Calculations on V2H (space group C222) with LDA yield a near-Fermi-level density of states (DOS, window half-width ≈ 0.2 eV) of 0.679 states/eV per atom and an avg. Fermi velocity vF of 3.360 10⁵ m/s. With PBE, we obtain for ordered Ge1.5Si1.5N4 (space group R-3m) (under biaxial strain of +1.5% in the (0001) plane) (remark: doubtful) a total energy per atom referenced to zero strain of 7.901 meV atom⁻¹. With PBEsol, we obtain for WCo3PtNi3 (space group P-4m2) an atomic volume of 11.5 Å^3/atom. With SCAN, we obtain for SrAl2TiO6 (space group R32) (remark: doubtful: it includes the strain energy of another functional's geometry) a formation energy from the elements of -3.17 eV per atom. With LDA, we obtain for Cu2CdGeSe4 (space group I-42m) an atomic volume of 22.6 Å^3/atom. With LDA, we obtain for ScInAlN3 (space group C2/m) (under biaxial strain of -3.6% in the (100) plane) a maximum distance from N to its first-shell neighbors of 2.497 angstrom and a strain perpendicular to the (100) plane of 3.406 %. As measured, BaZrO3 (Pm-3m) has a volume of 14.73 Å³/atom (diffraction). Calculations on BaZrO3 (space group I4/mcm) with PBE yield an atomic volume of 15.2 Å^3/atom. With MS2, we obtain for CuGe2Zn3O6 (space group P4mm) (under 6 GPa pressure) (remark: doubtful) a near-Fermi-level density of states (DOS, window half-width ≈ 0.4 eV) of 0.141 states/eV per atom. Calculations on Ba2ZrTiO6 (space group Fm-3m) with LDA yield a computed smallest direct gap of 2.360 eV. With HSEsol, we obtain for a two-dimensional (2D) nanosheet of PbBrI a computed smallest direct gap of 3.781 eV. Measurements on CoSb2 (P21/c) find a formation enthalpy of -54 kJ/mol (298 K). With PBE, we obtain for CoSb2 (space group Pa-3) (remark: doubtful: it includes the strain energy of another functional's geometry) a formation energy from the elements of -0.01 eV per atom. Calculations on ReWS2Se2 (space group P-6m2) (under uniaxial strain of +2% in the [1-100] direction) with PBE+D3(BJ) yield an electronic DOS g(EF) of 0.483 states/eV per atom, a total energy per atom referenced to zero strain of 3.643 meV atom⁻¹ and a stress along the uniaxial loading direction (positive for tension) of 3.313 GPa. Calculations on Ti3AlGe2 (space group P63/mmc) with PBE yield a near-Fermi-level density of states (DOS, window half-width ≈ 0.4 eV) of 0.589 states/eV per atom. Calculations on BaCa2F6 (space group P-3m1) with PBEsol yield a bulk modulus B of 74 GPa. With PBE, we obtain for AgCo3 (space group Pmmm) a computed E_gap of 0.00 eV. Calculations on ordered CoGe0.5Si0.5 (space group Pmc21) (using the Pd2GeSi cell parameters) with PBEsol (remark: doubtful) yield a near-Fermi-level density of states (DOS, window half-width ≈ 0.2 eV) of 0.870 states/eV per atom.